formula; symmetry; system; measured; method; cell volume per atom [Å³/atom]
rhombohedral Pt6In8Si; No. 148; -; -; PBEsol+SOC; 19.2
CdTiO3; Pnma; -1.6% uniaxial strain along [001]; unstrained CdTiO3 (Pna21): volume = 11.03 Å³/atom (diffraction); r²SCAN; 11.0
orthorhombic ZnGaF5; No. 71; +1.5% uniaxial deformation along [100]; -; HSE06; 12.8
tetragonal FePt6In; No. 123; -; -; PET-OMat-S (machine-learned potential); 15.7
cubic lead scandium niobate; -; -; -; r²SCAN; 13.5
tetragonal TiNi6Ge; No. 123; -; -; BLYP; 12.2
hexagonal LaCo2Ga; No. 194; -; -; PBEsol; 17.8
monoclinic C3H5N5; No. 14; -; volume = 9.31 Å³/atom (295 K, diffraction); r²SCAN+D3(BJ); 8.8
tetragonal MoCrPt6; No. 123; +3% (100) biaxial strain; -; MACE-MPA-0 (machine-learned potential); 15.8
orthorhombic PbSi5Ge6; No. 21; -; -; GFN1-xTB (tight binding); 24.4
cubic TiCr2; No. 227; pressure: 8 GPa; TiCr2 (P63/mmc) at ambient pressure: volume = 14.05 Å³/atom (diffraction); PET-OMAD-S (machine-learned potential); 12.5
cubic CaPd3B; No. 221; -; -; HSE06; 15.6
W3Au; Pm-3n; -1.6% uniaxial strain along [111]; -; AM05; 15.7
Cd4HgZnTe6; P3m1; -; -; HSE06; 34.3
tetragonal Pb3Sc2O6; No. 139; -; -; SG4; 15.2
tetragonal Cu3CS4; No. 121; +0.5% uniaxial deformation along [001]; -; HISS; 15.4
trigonal BaRh2O6; No. 162; -; -; PBEsol; 14.6
Fe3Se4; C2/m; -; volume = 17.70 Å³/atom (diffraction); PBEsol; 15.2
MoPd8; I4/mmm; +1.5% biaxial strain in the (001) plane; -; MACE-MPA-0 (machine-learned potential); 15.5
PbSrPBr; R3m; -; -; r²SCAN+rVV10; 30.8
BaAs3; C2/m; -2% uniaxial strain along [001]; -; PBEsol; 26.4
MnFe3; Pmma; +4.5% uniaxial strain along [100]; -; r²SCAN; 12.6
rhombohedral Ga5NAs3Sb; No. 160; -; -; PBEsol; 21.5
tetragonal Ti3TaCoAl5; No. 99; -; -; PBEsol; 15.0
orthorhombic cadmium metaborate; No. 66; -; -; PBEsol; 9.4
orthorhombic Cu3FeSe2S2; No. 35; -; -; PET-OMat-S (machine-learned potential); 20.6
orthorhombic SnSi4C; No. 44; -2.4% (001) biaxial strain; -; PET-OMAD-S (machine-learned potential); 17.9
monoclinic ordered TiPtSi0.5Ge0.5; No. 11; pressure: 8 GPa; -; r²SCAN; 14.6
GaB2N2As; Fmm2; -; -; rev-vdW-DF2; 12.4
orthorhombic MgVO3; No. 63; +1.6% (100) biaxial strain; unstrained MgVO3 (Cmmm): volume = 13.88 Å³/atom (diffraction); HSE06; 14.2
Zn3HgSe4; Cm; -; -; PET-OMat-S (machine-learned potential); 25.3
tetragonal aluminum telluride; No. 109; -; -; PBEsol; 34.6